Calculated properties

When Sr₂CaO₃ (P3̄m1, #164) is calculated with DFT (r2SCAN), the Fröhlich coupling constant αh is 4.2 and the Frohlich parameter (electron) is 2.5.

We ran HSE06 + SOC on electrons in 15R-zinc monosulfide and found that its maximum PF/τ at 300 K is 1.8 ×10¹⁰ W/(m K² s), its maximum PF/τ at 600 K is 5.1 ×10¹⁰ W/(m K² s) and its maximum PF/τ at 900 K is 9.0 ×10¹⁰ W/(m K² s).

We ran HSE06 + SOC on electrons in BiPtSbO6 (P-31c) and found that its Seebeck coefficient (1e+18 cm⁻³ doping, 300 K) is -610 uV/K, its Seebeck coefficient (1e+19 cm⁻³ doping, 300 K) is -412 uV/K, its Seebeck coefficient (1e+20 cm⁻³ doping, 300 K) is -224 uV/K and its Seebeck coefficient (1e+21 cm⁻³ doping, 300 K) is -79 uV/K.

We ran hybrid DFT (HSE06) on Mn3CrO8 (P63mc) and found that its electronic part of the relative permittivity (εel) is 7.37, its RI is 2.72, its linear birefringence is 0.283, its optical reflectivity at photon energies below Eg is 0.213 and its electronic dipole polarizability is 19.7 Å³ per formula unit.

We ran r2SCAN+rVV10 on AlPSe₃S (P1, #1) (remark: without LO-TO splitting) and found that its maximum zone-center phonon frequency (no LO-TO splitting) is 510 1/cm.

When NaSCN (sodium sulfocyanate) (Pnma, #62) is calculated with DFT (r2SCAN), the static relative permittivity is 4.7.

We ran r2SCAN + SOC on electrons in Ba₄HfTi₃O₁₂ (I4mm, #107) and found that its maximum PF/τ at 300 K is 8.6 ×10¹⁰ W/(m K² s), its maximum PF/τ at 600 K is 33 ×10¹⁰ W/(m K² s) and its maximum PF/τ at 900 K is 59 ×10¹⁰ W/(m K² s).

When LaNiTeO₆ (C2, #5) (T/K = 600) is calculated with r2SCAN+U, the frequency at 50% cumulative lattice thermal conductivity is 64 1/cm and the frequency at 90% cumulative lattice thermal conductivity is 237 1/cm.

We ran DFT (r2SCAN) on Ca₂GeB₂O₇ (P4̄2₁m, #113) and found that its rms atomic displacement of calcium per Cartesian direction at 0 K is 0.046 Å, its rms atomic displacement of germanium per Cartesian direction at 0 K is 0.033 Å, its rms atomic displacement of boron per Cartesian direction at 0 K is 0.052 Å and its rms atomic displacement of oxygen per Cartesian direction at 0 K is 0.053 Å.

We ran DFT (r2SCAN) on Ti₂Pt₂InSb (I4̄2d, #122) (T/K = 600) and found that its median mean free path Λ of thermal energy carriers is 69 nm, its median group velocity of heat-carrying phonons is 2.4 km s⁻¹ and its median τ of heat-carrying phonons is 20 ps.

When CrBe2 (P63/mmc) (at 600 K) is calculated with DFT (r2SCAN), the lattice thermal conductivity along the a axis within a single 100 nm grain is 11 W m⁻¹ K⁻¹, the κL ∥ b (within one 100 nm grain) is 11 W m⁻¹ K⁻¹ and the c-axis lattice thermal conductivity of a single 100 nm grain is 14 W m⁻¹ K⁻¹.

We ran r2SCAN+U on InAlCr₂O₆ (R3, #146) (T/K = 300) and found that its percentage ratio of third-order to harmonic forces under classical thermal sampling is 13, its 100 × τ_4ph⁻¹/τ_total⁻¹ for heat-carrying modes is 2 and its percentage contribution of tunneling to thermal conductivity is 1.

When Be₂SeS (I4̄2d, #122) (T/K = 300) is calculated with DFT (r2SCAN), the lattice thermal conductivity along the a axis within a single 100 nm grain is 17 W m⁻¹ K⁻¹, the κL ∥ b (within one 100 nm grain) is 17 W m⁻¹ K⁻¹ and the c-axis lattice thermal conductivity of a single 100 nm grain is 18 W m⁻¹ K⁻¹.

When MgHgTe2 (R3m) (at 300 K) is calculated with r2SCAN+rVV10, the wavenumber below which modes carry 50% of the heat in a polycrystal with 100 nm grains is 46 1/cm and the wavenumber below which modes carry 90% of the heat in a polycrystal with 100 nm grains is 72 1/cm.

We ran DFT (r2SCAN) on NbRhSn half-Heusler (remark: signs depend on the cell's orientation) and found that its piezoelectric strain tensor component d14 is -11.8 pC/N.

We ran hybrid DFT (HSE06) on the Te 3d5/2 core level of defect chalcopyrite cadmium indium telluride (I4̄, #82) and found that its binding energy with respect to the top of the valence band is 568.93 eV.

We ran hybrid DFT (HSE06) on Ba₃ZnON₂ (P4/mmm, #123) and found that its electronic part of the relative permittivity (εel) is 5.11, its RI is 2.26, its linear birefringence is 0.327, its optical reflectivity at photon energies below Eg is 0.149 and its electronic dipole polarizability is 21.3 Å³ per formula unit.

When the P 2p core level of NiRhP (P4/nmm, #129) (reference: CoP, in space group 62) is calculated with DFT (r2SCAN), the binding energy below the Fermi energy is 129.94 eV, the core-electron binding energy shift (ΔCEBE) is 0.44 eV, the initial-state shift is 0.16 eV and the relaxation contribution to the binding energy shift is 0.28 eV.

We ran DFT (r2SCAN) on Bi₂TeO₆ (P2₁/c, #14) and found that its Fröhlich α (electrons) is 3.27, its polaron binding energy E_pol (electron) is 175 meV, its polaronic electron mass is 2.6 m₀ and its mean polar LO phonon energy is 51 meV.

We ran r2SCAN + SOC on BaLaCuTeS₂ (Cmcm, #63) (remark: The undoped crystal's own electrons and holes change the coefficient by 10 μV/K or more up to 10¹⁸ per cm³ at 900 K, and the second set's often at heavier doping and lower temperature too. Those values hang on the gap, and on giving electrons and holes the same relaxation time. r2SCAN usually makes a gap too narrow. HSE06 gives these bands a gap of 1.60 eV) and found that its σaa/τ at zero doping and T = 600 K is 0.00014 ×10¹⁸ per Ω m s, its σaa/τ at zero doping and T = 900 K is 0.011 ×10¹⁸ per Ω m s, its conductivity-to-relaxation-time ratio (undoped, b direction, 600 K) is 1.8e-05 ×10¹⁸ per Ω m s, its conductivity-to-relaxation-time ratio (undoped, b direction, 900 K) is 0.0015 ×10¹⁸ per Ω m s, its intrinsic c-axis conductivity per unit relaxation time (σc/τ) at T = 600 K is 4.3e-05 ×10¹⁸ per Ω m s and its intrinsic c-axis conductivity per unit relaxation time (σc/τ) at T = 900 K is 0.0034 ×10¹⁸ per Ω m s.

When BaCuN (C2/c, #15) is calculated with HSE06 + SOC, the intrinsic Seebeck coefficient at 300 K with DOS scattering is -866 uV/K, the intrinsic Seebeck coefficient at 600 K with DOS scattering is -490 uV/K and the intrinsic Seebeck coefficient at 900 K with DOS scattering is -342 uV/K.

We ran r2SCAN+rVV10 on ZnIn₂TeS₃ (P2/m, #10) (T/K = 300) and found that its frequency at 50% cumulative lattice thermal conductivity is 35 1/cm and its frequency at 90% cumulative lattice thermal conductivity is 74 1/cm.

As measured, Eu2GeSe4 (P21) has a volume of 28.02 Å³/atom (diffraction). We ran r2SCAN+rVV10 on Eu₂GeSe₄ (P2₁, #4) and found that its mean atomic volume is 27.2 Å^3/atom.

We ran HSE06 + SOC on holes in BaSr2Si3O9 (P-1) and found that its Seebeck coefficient (1e+18 cm⁻³ doping, 900 K) is 730 uV/K, its Seebeck coefficient (1e+19 cm⁻³ doping, 900 K) is 532 uV/K, its Seebeck coefficient (1e+20 cm⁻³ doping, 900 K) is 332 uV/K and its Seebeck coefficient (1e+21 cm⁻³ doping, 900 K) is 120 uV/K.